compound; symmetry; theory; result; experimental value
orthorhombic KRhUS₃; #63; r2SCAN; energy of formation -1.39 eV/atom; -
rhombohedral CaScMg₂Au₄; #166; r2SCAN; "field gradient Vzz (Ca) 0.00 ×10²¹ V/m²; field gradient Vzz (Sc) -0.24 ×10²¹ V/m²; field gradient's asymmetry (Sc) 0.00; quadrupole coupling size (Sc) 1.28 MHz; highest NQR line (Sc) 0.273 MHz; field gradient Vzz (Mg) 0.34 ×10²¹ V/m²"; -
monoclinic Pr₂(HPO₃)₃·H₂O; #14; r2SCAN; volume 12.1 Å³/atom; volume 11.87 Å³/atom (diffraction)
monoclinic C₁₂H₈Cl₂CuN₄; #14; r2SCAN+rVV10; "electron density of states mass 20 m_e; effective density of conduction states at 300 K 2.2e+21 per cm³; distance to the next conduction band of its spin 0.00 eV; hole mass 8.6 m_e; hole density of states mass 7.6 m_e; effective density of valence states at 300 K 5.2e+20 per cm³"; -
LaSc(AsO4)2; P-3m1; r2SCAN; "energy above hull 85 meV/atom; cohesive energy 5.49 eV/atom; density 4.36 g/cm³"; -
monoclinic V₅Fe₂; #12; r2SCAN; "log moment slope with log volume 4.42; hydrostatic bulk modulus 132 GPa"; -
orthorhombic Ti₄Ni₂P₃; #38; r2SCAN; volume 13.1 Å³/atom; -
tetragonal Sr₂IrPd₃Sb₄; #115; r2SCAN; "interband ε2 (3 eV) 6.8; interband ε2 (5 eV) 7.7"; -
Sr4PdPt; I41/amd; r2SCAN; "nearest neighbours (Sr–Pt) 3.19 Å; nearest neighbours (Sr–Pd) 3.22 Å"; -
monoclinic C₁₈H₆Mn₃O₁₂; #14; r2SCAN+rVV10; "mean Bader basin volume (Mn) 10.2 Å³; mean Bader basin volume (H) 5.9 Å³; mean Bader basin volume (C) 8.1 Å³; mean Bader basin volume (O) 14.3 Å³"; -
orthorhombic Y₆AgS₄; #63; r2SCAN; "interband ε2 (0.5 eV) 58; interband ε2 (0.75 eV) 33; interband ε2 (1 eV) 25; interband ε2 (1.25 eV) 23; interband ε2 (1.5 eV) 19; interband ε2 (2 eV) 8.0"; -
pekovite (SrSi₂B₂O₈); -; r2SCAN; "mean Bader charge (Sr) 1.70 e; mean Bader charge (Si) 3.34 e; mean Bader charge (B) 2.46 e; mean Bader charge (O) -1.66 e"; -
orthorhombic Ca₂In₅Sn; #55; r2SCAN; resistivity times mean free path along worst axis 12.9 ×10⁻¹⁶ Ω m²; -
monoclinic Hg₂TcF₅; #12; r2SCAN+rVV10; site moments (Tc) 1.81 μB; -
orthorhombic RhPd₁₄Ga; #38; r2SCAN; "electrons per atom (filled shells, Ga 4p) 2.0; band centre from the Fermi level (filled shells, Ga 4p) -3.91 eV"; -
tetragonal YNb₂Ga₄; #139; r2SCAN; "permittivity at 633 nm (ε1) 8.2; permittivity at 633 nm (ε2) 17"; -
orthorhombic RbBaCrO₄; #62; r2SCAN+U shifted to the HSE06 gap; "refractive index at 589 nm (along a) 1.92; refractive index at 589 nm (along b) 1.96; refractive index at 589 nm (along c) 1.93"; -
triclinic FeP₂TeO₈; #2; r2SCAN+U; "shear modulus 16.6 GPa; Young's modulus 38.6 GPa; Poisson ratio 0.16; density 3.66 g/cm³; hydrostatic bulk modulus 14.5 GPa; universal anisotropy index 2.8"; -
tetragonal Sr₂AuGa₇; #115; r2SCAN; states at the Fermi level 0.24 per eV per atom; -
monoclinic TiAsO₄; #8; r2SCAN+U; "electrons per atom (filled shells, O 2p) 4.9; band centre from the valence band top (filled shells, O 2p) -2.61 eV"; -
hexagonal Nb₂NiGa₃; #194; r2SCAN; "absorption of a small sphere in water (400 to 700 nm) 13 μm²/μm³; absorption of a small sphere in water (700 to 1350 nm) 4.9 μm²/μm³"; -
monoclinic Rb₂SeS₃; #15; r2SCAN+rVV10; calculated band gap 1.19 eV; -
double perovskite Ba₂HoRuO₆; -; r2SCAN; "nearest neighbours (Ru–O) 1.96 Å; nearest neighbours (Ho–O) 2.21 Å; nearest neighbours (Ba–O) 2.95 Å"; -
tetragonal LiPuOTe; #129; r2SCAN; "other spins edge below the valence band top 1.23 eV; other spins edge above the conduction band bottom 1.40 eV"; -